Calculated properties

With PET-OMat-S (machine-learned potential), we obtain for HfTa2C3 [P-3m1] a volume of 11.6 Å³ per atom.

Measurements on Ag (Fm-3m) find a volume of 17.06 Å³/atom (diffraction). Calculations on face-centered cubic Ag with MACE-MPA-0 (machine-learned potential) yield a volume of 18.0 Å³ per atom.

With GGA-PBE, we obtain for CdZnS2 [P-4m2] an electron effective mass of 0.14 electron masses.

Measurements on ZnGeN2 (Pna21) find a volume of 11.40 Å³/atom (diffraction). With MACE-MPA-0 (machine-learned potential), we obtain for rhombohedral ZnGeN2 [R-3m, No. 166] a volume of 10.1 Å³ per atom.

With LDA, we obtain for NaCl-type AgCl (initial space group P21/m) an energy relative to the rocksalt structure of 0.04 meV/atom.

With GGA-PBEsol, we obtain for orthorhombic ZnMgSSe [Pmm2, No. 25] ((010) plane strained biaxially by +2.4%) a Poisson's ratio (Hill average) of 0.320, a longitudinal speed of sound in a polycrystal of 4.805 km/s, a transverse speed of sound in a polycrystal of 2.472 km/s and an elastic Debye temperature of 289.6 K.

Measurements on Si0.5Ge0.5 (alloy, amorphous) find an optical gap of 1.43 eV (film, hydrogenated a-Si,Ge:H, about 50 at.% Ge, magnetron sputtered, Tauc plot). With HSE06, we obtain for rhombohedral ordered Si0.5Ge0.5 [R-3m, No. 166] a computed band gap of 0.99 eV.

Calculations on tetragonal ZnSrSbF [P4/nmm, No. 129] with GGA-PBEsol yield a density of 5.732 g/cm³, a mean distance to the nearest neighbour of 2.608 Å, a lattice constant a of 4.271 Å, a lattice constant c of 9.333 Å and a mean distance from the Sb site to its 4 nearest neighbours of 2.714 Å.

With GW (G0W0 from PBE), we obtain for rock-salt MgS [Fm-3m] (at 15 GPa) a computed band gap of 4.59 eV.

Experiment gives ZrN (Fm-3m) a bulk modulus of 216 GPa (single crystal, from measured single-crystal elastic constants). Calculations on rock-salt ZrN with PET-OMAD-S (machine-learned potential) yield a bulk modulus of 240 GPa.

With optB88-vdW, we obtain for K2NaInF6 [Fm-3m] a computed band gap of 5.35 eV.

Measurements on unstrained PbSe (phase not stated) find a band gap of 0.27 eV (bulk). Calculations on cubic PbSe [Fm-3m, No. 225] (in the unit cell of BaSe) with HSE06@PBE yield a computed band gap of 1.20 eV.

With PET-OMat-S (machine-learned potential), we obtain for orthorhombic Mo2WNb [Cmmm, No. 65] a lowest optical phonon at the zone centre (negative if imaginary) of 96.68 cm⁻¹.

With MACE-MPA-0 (machine-learned potential), we obtain for GeC [R-3m] (+1.2% biaxial strain in the (0001) plane) an energy relative to the unstrained cell of 4.390 meV/atom and a mean in-plane stress, positive in tension of 4.455 GPa.

In the lab, ZnSe (cubic, F-43m) at ambient pressure shows a band gap of 2.6 eV. With GW (G0W0 from PBE), we obtain for zinc-blende ZnSe (at a pressure of 1 GPa) a computed band gap of 2.19 eV.

Experiment gives unstrained GaP (F-43m) a band gap of 2.26 eV (300 K). With HSE06@PBE, we obtain for zinc-blende GaP [F-43m] (+1.6% biaxial strain in the (001) plane, other dimensions held) a computed band gap of 2.14 eV.

With GGA-PBEsol, we obtain for VNbC [I-4m2] a resistivity times mean free path, ρλ (in the basal plane) of 9.230 10⁻¹⁶ Ω m², a resistivity times mean free path, ρλ (along c) of 16.09 10⁻¹⁶ Ω m², a Poisson's ratio (Hill average) of 0.343, a longitudinal speed of sound in a polycrystal of 6.621 km/s, a transverse speed of sound in a polycrystal of 3.236 km/s and an elastic Debye temperature of 464.6 K.

Experiment gives PdCu3 (Pm-3m) a volume of 12.56 Å³/atom (diffraction). With r²SCAN, we obtain for L12 PdCu3 [Pm-3m] a volume of 12.4 Å³ per atom.

Experimentally, unstrained Li (bcc, Im-3m) has a band gap of 0 eV (a metal, no gap). Calculations on bcc Li ((111) plane strained biaxially by -2.25%) with r²SCAN yield a computed band gap of 0.00 eV.

Calculations on tetragonal HgRb2O2 [I4/mmm, No. 139] with PBE0@PBE yield a computed smallest direct gap of 4.450 eV.

Calculations on rhombohedral KAsS2 [R-3m, No. 166] with GGA-PBE yield an electron effective mass of 0.22 electron masses.

When FeSi (cubic, P213) at ambient pressure is measured, the band gap is 0.06 eV (approximate, below 100 K; gap closes at higher temperature). Calculations on naquite (FeSi) (at a pressure of 6 GPa) with optB88-vdW yield a computed band gap of 0.20 eV.

With SevenNet-0 (machine-learned potential), we obtain for tetragonal ordered Sc0.5In0.5N [P4/nmm, No. 129] a shear modulus (Hill average) of 91.49 GPa, a Young's modulus (Hill average) of 234.8 GPa, an elastic constant C11 of 323.9 GPa, an elastic constant C12 of 101.0 GPa, an elastic constant C13 of 131.1 GPa and an elastic constant C33 of 253.7 GPa.

Measurements on unstrained ZnTe (zincblende, F-43m) find a band gap of 2.3 eV. With LDA, we obtain for ZnTe [F-43m] (+1.5% biaxial strain in the (001) plane) a computed band gap of 0.96 eV.

Calculations on rock-salt RbH with LDA yield a hole mass (harmonic mean over directions) of 0.700 m_e, a shear modulus (Hill average) of 10.12 GPa, a Young's modulus (Hill average) of 24.74 GPa, an elastic constant C11 of 35.50 GPa, an elastic constant C12 of 4.52 GPa and an elastic constant C44 of 7.56 GPa.

In the lab, Na (Im-3m) shows a shear modulus of 2.53 GPa, a Young's modulus of 3.9 GPa (polycrystal, 295 K, nanoindentation), a C11 of 7 GPa (bcc, single crystal, 298 K) and a C12 of 6.24 GPa (single crystal, 299 K, adiabatic). Calculations on body-centered cubic Na with optB88-vdW yield a density of states within about 0.2 eV of the Fermi level of 0.426 states/eV per atom, a mean Fermi velocity of 11.44 10⁵ m/s, a shear modulus (Hill average) of 4.29 GPa, a Young's modulus (Hill average) of 11.23 GPa, an elastic constant C11 of 12.48 GPa and an elastic constant C12 of 8.41 GPa.

Calculations on tetragonal NbTiC2 [P4/mmm, No. 123] with PET-OMAD-S (machine-learned potential) yield a volume of 10.5 Å³ per atom.

With MACE-MPA-0 (machine-learned potential), we obtain for tetragonal AlVN2 [P-4m2, No. 115] a lowest optical phonon at the zone centre (negative if imaginary) of 182.8 cm⁻¹.

As measured, AlGa2N3 (alloy, P63mc) has a band gap of 4.09 eV (film, photoluminescence peak). Calculations on tetragonal AlGa2N3 [I-4m2, No. 119] ((001) plane strained biaxially by +0.5%) with GGA-PBE yield a computed smallest direct gap of 2.533 eV.

With GGA-PBE, we obtain for cubic PdRu3 [Pm-3m, No. 221] a volume of 14.1 Å³ per atom.

Calculations on Ni3Si [Pm-3m] (+1.6% uniaxial strain along [111]) with r²SCAN yield a volume of 10.5 Å³ per atom.

With GGA-PBE, we obtain for ZnGa2 [Fm-3m] a density of states within about 0.2 eV of the Fermi level of 0.348 states/eV per atom.